Formula  Symmetry  System  Theory  Remark  Result  experimental value
RhClI$_{2}$  No. 12  -  HSE06+D3  -  lattice constant a 6.672 Å; lattice parameter b 11.11 Å; c lattice constant 6.865 Å; calculated density 5.360 g/cm3; average nearest-neighbor distance 2.501 Å; angle β between the conventional lattice vectors a and c 107.2 degrees  -
AgLiAu$_{6}$  No. 65  +1.5% strain applied along the [010] axis  DFT-r2SCAN  -  lowest ω$_{opt}$(Γ) (< 0 if imaginary) 48.81 cm-1  -
TaCu$_{3}$S$_{3}$Te  No. 160  -  DFT-HSE06  -  theoretical bandgap energy 2.4 eV  -
ilmenite NiTiO3  R-3  -1% uniaxial strain along [0001]  PBEsol+U  not the ground state  largest atomic spin magnetic moment 1.786 μB  unstrained NiTiO3 (R-3): ordered moment = 2.25 μB (for Ni)
InGeTe$_{2}$  No. 166  +1% uniaxial deformation along [1$\bar{1}$00], cell otherwise fixed  DFT-PBEsol  -  DOS near E$_{F}$ (about ±0.2 eV) 0.420 states/eV per atom; avg. Fermi velocity v$_{F}$ 7.443 10⁵ m/s; total energy per atom referenced to zero strain 0.679 meV/atom; uniaxial stress (tension positive) 0.771 GPa  -
PtLaBN  No. 129  -  DFT-PBEsol  -  lowest ω$_{opt}$(Γ) (< 0 if imaginary) 63.33 cm-1; ρ$_{c}$ (phonon-limited, 300 K) 22.04 μΩ-cm  -
Nb$_{2}$Cu$_{3}$O$_{8}$  No. 2  -  BEEF-vdW  not the ground state  magnetization M 0.2 μB per atom  -
SnGaZn$_{4}$Sr$_{2}$Ge$_{2}$  No. 38  -  DFT-HSE06  without LO-TO splitting  highest phonon wavenumber at q = 0 (without LO–TO splitting) 237 cm-1  -